Formula; Symmetry; Case; Theory; Remark; Highest-frequency Γ mode without LO–TO splitting [cm⁻¹]; observed
NiAgCu2 intermetallic; R3m; -; EAM (force field); without LO-TO splitting; 255; -
cubic diamond (carbon); -; uniaxially strained by -3% along [001], zero transverse strain; vdW-DF-cx; without LO-TO splitting; 1358; unstrained C (diamond, Fd-3m): highest zone-centre phonon 1332.3 cm⁻¹ (Raman)
zinc blende cadmium oxide; -; -; DFT-LDA; without LO-TO splitting; 354; CdO (rocksalt, Fm-3m): highest zone-centre phonon 262 cm⁻¹ (infrared measurements)
lanthanum gallium indium oxide LaGaIn2O6; R3; -; DFT (PBE); without LO-TO splitting; 590; -
GaAlAs2; P-3m1; -; r2SCAN meta-GGA; without LO-TO splitting; 285; -
As3In4P; R3m; -; PET-OMat-S (machine-learned potential); without LO-TO splitting; 293; -
yttrium gallium nitride YGaN2; I41/amd; -; r2SCAN meta-GGA; without LO-TO splitting; 647; -
As4In5Sb; R3m; -; MACE-MPA-0 (machine-learned potential); without LO-TO splitting; 208; -
La2YTaO7; Cmmm; -; MACE-MPA-0 (machine-learned potential); without LO-TO splitting; 696; -
magnesium tantalum niobium oxide MgTaNbO6; P-421m; uniaxially strained by -2.4% along [001]; DFT (PBEsol); without LO-TO splitting; 871; -
CrB-type CaSi; Cmcm; at 8 GPa; PET-OMat-S (machine-learned potential); without LO-TO splitting; 438; CaSi (Cmcm): highest zone-centre phonon 355.9 cm⁻¹ (film, micro-Raman at room temperature)
yttrium rhodium carbide YRh3C; Pm-3m; uniaxially strained by -1.5% along [111]; r2SCAN+D3(BJ); without LO-TO splitting; 352; -
sodium lithium sulfide Na5LiS6; Amm2; -; DFT (PBE); without LO-TO splitting; 470; -
SrSi2; P4132; +2.25% biaxial strain in the (001) plane; SevenNet-0 (machine-learned potential); without LO-TO splitting; 328; -
KNbO3 (potassium niobate); Amm2; -; DFT (PBEsol); without LO-TO splitting; 574; highest zone-centre phonon 600 cm⁻¹ (orthorhombic perovskite, ceramic, 300 K, Raman)
AgIO4; I-42m; ε_biax = -1% in the (001) plane; vdW-DF-C09; without LO-TO splitting; 664; -
TiAl (titanium aluminide); P-6m2; ε_biax = +1.6% in the (11-20) plane; DFT (PBEsol); without LO-TO splitting; 325; -
tungsten molybdenum nitride W5MoN6; P-6m2; -; PET-OMat-S (machine-learned potential); without LO-TO splitting; 470; -
Al2AsP; R3m; -; PBEsol+D3(BJ); without LO-TO splitting; 436; -
fluorite-type CoSi2; Fm-3m; -; DFT-LDA; without LO-TO splitting; 348; -
spinel CdGa2O4; Fd-3m; -; DFT (PBEsol); without LO-TO splitting; 693; -
TiC; Fm-3m; on the lattice of VC; optB86b-vdW; without LO-TO splitting; 651; -
BrClInK; P4mm; -; DFT (PBEsol); without LO-TO splitting; 138; -
CsNaCl2; R-3m; +3% biaxial strain in the (0001) plane, other dimensions held; DFT (PBE); without LO-TO splitting; 142; -
HfZrN; Cmmm; -; SevenNet-l3i5 (machine-learned potential); without LO-TO splitting; 473; -
HfPtS2Se2; Pm; uniaxially strained by -2% along [010]; PBE+D3(BJ); without LO-TO splitting; 334; -
hexagonal close-packed zirconium; -; -; DFT (PBEsol); without LO-TO splitting; 164; -
rutile titanium dioxide; P42/mnm; uniaxially strained by +2% along [001], zero transverse strain; Buckingham (force field); without LO-TO splitting; 849; unstrained TiO2 (rutile, P42/mnm): highest zone-centre phonon 826 cm⁻¹ (Raman-active B2g mode)
O7ScSi2Y; C2; -; r2SCAN meta-GGA; without LO-TO splitting; 1067; -
TiS2 (titanium disulfide); P-3m1; ε_biax = +1.5% in the (0001) plane; GFN1-xTB (tight binding); "doubtful: it relaxed to a cell whose proportions differ from the given one's by over 8%; without LO-TO splitting"; 307; -
MgCd2Se3; I-4m2; -; DFT (PBE); without LO-TO splitting; 280; -
C3GePb4; P-4m2; -; PET-OMAD-S (machine-learned potential); without LO-TO splitting; 489; -